Calculated properties

Within SevenNet-l3i5+D3(BJ) (machine-learned potential), the (10-10) surface of 2H-aluminium nitride (10.8 Å thin film) is found to have a γ<sub>surf</sub> of 2.6 J/m2. The Cs<sub>Ag</sub> defect in rock-salt silver(I) chloride [Fm-3m] (substituted fraction x = 1/16) was studied in PBEsol, where its ΔE<sub>sub</sub> equals -3.1 eV. Within PBEsol, the V<sub>In</sub><sup>×</sup> defect in GaIn<sub>2</sub>AlAs<sub>2</sub>Sb<sub>2</sub> [Pmm2] (32 atoms per supercell) is found to have an average outward movement of the atoms coordinating the defect site of -0.412 Å and a maximum displacement of a host atom from its unrelaxed position of 0.582 Å. Within PBE, the Si<sub>Al</sub> defect (site 2 of 2) in GaAl<sub>2</sub>P<sub>3</sub> [P3m1] (substituted fraction x = 1/8) (remark: doubtful) is found to have a cell spin magnetic moment of 0.443 μ_B and a max. atomic spin moment m<sub>s</sub> of 0.045 μ_B. Within SCAN, InAlS3 [R3c] (remark: doubtful: it includes the strain energy of another functional's geometry) is found to have a formation energy of -0.9 eV/atom. The (100) surface of BaCdAsF [P4/nmm] (6.6 Å film) was studied in rSCAN, where its ionisation energy equals 3.7 eV. As measured, bulk Nb2Se3 (P21/m) has a band gap of 0 eV (a metal, no gap). The (010) surface of Nb2Se3 [P21/m] (5.2 Å film) was studied in r2SCAN, where its calculated bandgap energy equals 0.4 eV. A two-dimensional structure of HfSTe [P3m1] (5-layer) was studied in PBE+D3(BJ), where its cleavage energy E<sub>cl</sub> equals 0.5 J/m2. Within PBE, the (0 1 0) surface of GeSiN<sub>2</sub>O [Cm] (9.0 Å thin film) is found to have a nearest-neighbor distance averaged over all atoms of 1.709 Å, a film thickness measured between the outermost atomic centers of 8.687 Å and a closest atom–atom distance of 1.636 Å. Fe3Cu [Pm-3m] was studied in r2SCAN, where its net magnetization equals 2.0 μ_B/atom. Experimentally, Ni3Al (Pm-3m) has an ordered moment of 0.075 μB (cubic Cu3Au type (L1_2), for Ni, magnetisation). Within r2SCAN, L12 trinickel aluminide is found to have a DOS within ~0.2 eV of E<sub>F</sub> of 0.578 states/eV per atom, a mean Fermi velocity ⟨v<sub>F</sub>⟩ of 3.185 10⁵ m/s, a DOS spin polarization near E<sub>F</sub> of -62.44 % and a max. atomic spin moment m<sub>s</sub> of 0.328 μ_B. Within MACE-MPA-0+D3(BJ) (machine-learned potential), the P<sub>Se</sub> defect (site 2 of 4) in GaIn<sub>3</sub>Se<sub>4</sub> [P3m1] (substituted fraction x = 1/16) is found to have a ΔE<sub>sub</sub> of 1.6 eV. The Zn<sub>Al</sub><sup>×</sup> defect in gahnite (zinc aluminate) (relative to the pure elements, supercell of 28 atoms) was studied in LDA (remark: doubtful: it includes the strain energy of another functional's geometry), where its ΔE<sub>f</sub> equals 6.0 eV. Al2GaP2As [P3m1] was studied in PBEsol, where its volume per atom equals 21 A^3/atom. Within PBE, the Au<sub>Na</sub><sup>×</sup> defect in AuMgNa<sub>4</sub> [I422] (relative to the pure elements, supercell of 24 atoms) (remark: doubtful: it includes the strain energy of another functional's geometry) is found to have a ΔE<sub>f</sub> of -0.6 eV. Within PBE, the (1 1 0) surface of BeCo<sub>2</sub>Ti [Fm-3m] (7.9 Å thin film) is found to have a DOS within ~0.2 eV of E<sub>F</sub> of 0.654 states/eV per atom. Experiment gives Bi2Te3 (rhombohedral tetradymite, R-3m) a band gap of 0.14 eV (film, 10 layers, 300 K, ARPES). A two-dimensional structure of tellurobismuthite (bismuth(III) telluride) (1 ML) was studied in LDA (VWN), where its calculated bandgap energy equals 0.9 eV. The V<sub>Se</sub><sup>×</sup> defect (site 2 of 2) in GaIn<sub>3</sub>Se<sub>2</sub>S<sub>2</sub> [P3m1] (32 atoms per supercell) was studied in HSE06@PBE, where its calculated maximum gap around the Fermi energy equals 0.969 eV and its calculated ε(lowest unoccupied) − ε(highest occupied) equals 0.969 eV. Nb<sub>2</sub>Ta<sub>2</sub>AsP<sub>3</sub> [Cm] was studied in PET-OMAD-S (machine-learned potential), where its formation energy equals -1.0 eV/atom. Mn<sub>6</sub>YSi<sub>4</sub>Ge<sub>2</sub> [P6/mmm] was studied in PBE, where its net magnetization equals 0.9 μ_B/atom. When CsB3H3 (Fm-3m) is measured, a = 9.564 Å (crystal structure determination). Within PBEsol, CsB<sub>3</sub>H<sub>3</sub> [Fm-3m] is found to have a volumetric mass density of 2.667 g/cm^3, a nearest-neighbor distance averaged over all atoms of 1.519 Å, a lattice parameter along the a axis of 9.430 Å and a Cs–neighbour distance averaged over the 24 closest atoms of 3.429 Å. Sr2TiVO6 [P4/mmm] was studied in WC, where its formation energy equals -3.2 eV/atom. When bulk Si (Fd-3m) is measured, the smallest direct gap is 3.4 eV (298 K, at Γ). The (0 0 1) surface of diamond cubic elemental silicon (H-terminated 5.4 Å slab) was studied in HSE06@PBE, where its calculated lowest direct bandgap equals 2.739 eV. Within PBE+D3(BJ), SbInSe<sub>2</sub>Te [Cm] is found to have a volume per atom of 27 A^3/atom.